DFT results

[PBEsol] V6CuNi (Pm-3) (remark: without LO-TO splitting): top zone-centre optical mode = 317 cm^-1
[r2SCAN+rVV10] Ge₃S₂Se₄ (#164) (remark: without LO-TO splitting): top zone-centre optical mode = 378 cm^-1
[PET-OMat-S+D3(BJ) (machine-learned potential)] CaGeAs₂ (#122) (remark: without LO-TO splitting): top zone-centre optical mode = 283 cm^-1
[r2SCAN] Ti6IrBi (Pm-3), +1.5% biaxial strain in the (001) plane, other dimensions held (remark: without LO-TO splitting): top zone-centre optical mode = 310 cm^-1
[PET-MAD-S 1.6 (machine-learned potential)] MoP (P-6m2), +1.6% uniaxial strain along [1-100] (remark: without LO-TO splitting): top zone-centre optical mode = 369 cm^-1 [experiment: unstrained MoP (P-6m2): highest zone-centre phonon = 409 cm⁻¹ (single crystal, Raman at room temperature)]
[PET-OMAD-S (machine-learned potential)] Sc₂AsSe (#59) (remark: without LO-TO splitting): top zone-centre optical mode = 266 cm^-1
[r2SCAN+D3(BJ)] Hf₂TiSe₆ (#148), +3% biaxial strain in the (0001) plane, other dimensions held (remark: without LO-TO splitting): top zone-centre optical mode = 230 cm^-1
[r2SCAN] anti-CdI2-type Ti2O (P-3m1) (remark: without LO-TO splitting): top zone-centre optical mode = 498 cm^-1
[PBEsol] TaPtGe (#11) (remark: without LO-TO splitting): top zone-centre optical mode = 245 cm^-1
[rVV10] Mo₂WSe₆ (#8), at 0.5 GPa (remark: without LO-TO splitting): top zone-centre optical mode = 322 cm^-1
[r2SCAN] calcium metaniobate (CaNb₂O₆) (#12), -0.5% biaxial strain in the (001) plane (remark: without LO-TO splitting): top zone-centre optical mode = 863 cm^-1 [experiment: unstrained CaNb2O6 (Pbcn): highest zone-centre phonon = 904 cm⁻¹ (powder, FT-Raman at room temperature)]
[PBEsol] MnCo2Sn (Fm-3m), +2.25% shear strain between [110] and [001] (remark: without LO-TO splitting): top zone-centre optical mode = 260 cm^-1